cubic In$_{3}$Ta (#225) / revPBE / calculated electronic band gap 0.00 eV
Nb2CN (P3m1), (11-20) surface, 4.9 Å film / DFT-PBE / workfunction 3.96 eV
tetragonal ordered W$_{0.5}$Mo$_{0.5}$O$_{3}$ (#99), Ta incorporated on the W sublattice ($\mathrm{Ta_{W}}$), 1 in 4 / DFT-PBE / lattice parameter a 5.358 angstrom / unit-cell parameter c 4.059 angstrom / ⟨d⟩ from the doped site to its 5 NNs 1.948 angstrom / lattice volume change on a per-atom basis 0.839 %
ordered Bi$_{2}$S$_{1.5}$Te$_{1.5}$, freestanding sheet / DFT (r2SCAN) / calculated widest DOS gap near the Fermi level E$_{F}$ 1.226 eV / calculated energy separation between the highest filled and lowest empty states 1.226 eV
zinc-blende SnC (F-43m) / DFT-PBE / lattice parameter a 5.079 angstrom / ρ$_{calc}$ 6.628 g/cm3 / average nearest-neighbor distance 2.199 angstrom / C–neighbour distance averaged over the 4 closest atoms 2.199 angstrom
monoclinic Ge$_{4}$NbRe(100) (#12), 12.4 Å film / DFT-PBEsol / average nearest-neighbor distance 2.635 angstrom / distance between the top and bottom atomic planes of the slab 11.33 angstrom / minimum interatomic distance 2.577 angstrom
monoclinic Al$_{2}$GaLi$_{3}$S$_{6}$ (#5) / PBEsol+D3 / formation energy per atom -1.08 eV atom⁻¹
orthorhombic Ge$_{4}$Si$_{4}$Ta$_{2}$TiW (#21) / DFT (r2SCAN) / average DOS within approximately ±0.4 eV of the Fermi level 0.327 states/eV per atom / mixing enthalpy with respect to F222 TiTaGe$_{2}$Si$_{2}$ and F222 WTaGe$_{2}$Si$_{2}$ -1.149 meV per atom
triclinic GeO$_{7}$ScSiY (#1) / DFT-PBEsol / K$_{0}$ 136 GPa
CuAlSe2 (Amm2), sheet, 3 layers / rev-vdW-DF2 / average DOS within approximately ±0.2 eV of the Fermi level 0.198 states/eV per atom
BiSbSTe2 (R3m), sheet, 3 layers / PBE+D3(BJ) / average nearest-neighbor distance 2.932 angstrom / distance between the outermost atomic planes 26.56 angstrom / mean interlayer distance 9.685 angstrom
monoclinic MoTa$_{2}$W$_{2}$(010) (#8), 4.5 Å film / DFT-PBEsol / average DOS within approximately ±0.2 eV of the Fermi level 1.161 states/eV per atom
cubic AuCd$_{3}$(111) (#221), 9.8 Å film / DFT-PBE (remark: doubtful) / average DOS within approximately ±0.2 eV of the Fermi level 0.325 states/eV per atom
trigonal NiPt$_{2}$(0001) (#164), 12.9 Å film / DFT-PBE (remark: doubtful: it includes the strain energy of another functional's geometry) / specific surface energy 0.97 J m⁻²
orthorhombic NbPS(001) (#71), 18.0 Å film / optB88-vdW / workfunction 5.39 eV
scheelite-type lead(II) tungstate(001) (#88), 6.1 Å film / PET-OMat-S (machine-learned potential) / specific surface energy 0.20 J m⁻²
α-diplatinum silicide / DFT-PBEsol / mean atomic volume 15.3 Å^3/atom [measured: volume = 15.49 Å³/atom (diffraction)]
cubic MgO (magnesia) (#225), (001) facet, 12.8 Å film / LDA (VWN) / calculated electronic band gap 3.65 eV [measured: bulk MgO (Fm-3m): band gap = 7.83 eV]
orthorhombic Ni$_{2}$Ge (dinickel germanide) (#62), (100) facet, 10.3 Å film / DFT-PBEsol (remark: doubtful: it includes the strain energy of another functional's geometry) / specific surface energy 1.58 J m⁻²
orthorhombic ordered In$_{0.8}$Ga$_{0.2}$Sb (#44) / MACE-MPA-0 (machine-learned potential) / formation energy per atom -0.12 eV atom⁻¹
monoclinic BNa$_{3}$Se$_{3}$ (#15) / DFT (r2SCAN) / ρ$_{calc}$ 3.221 g/cm3 / average nearest-neighbor distance 2.383 angstrom / lattice parameter a 12.24 angstrom / unit-cell parameter b 6.912 angstrom / unit-cell parameter c 8.735 angstrom / cell angle beta (conventional cell) 117.9 °
rhombohedral I$_{4}$PbSn (#166) / PET-OMat-S+D3(BJ) (machine-learned potential) / formation energy per atom -0.89 eV atom⁻¹
Si2GeO6 (C222) / DFT (r2SCAN) / mean atomic volume 14.5 Å^3/atom
In4Ga2Se5S (Cm) / DFT (LDA) (remark: doubtful: the gap is so narrow that the bands may be inverted) / electron band mass 0.06 m₀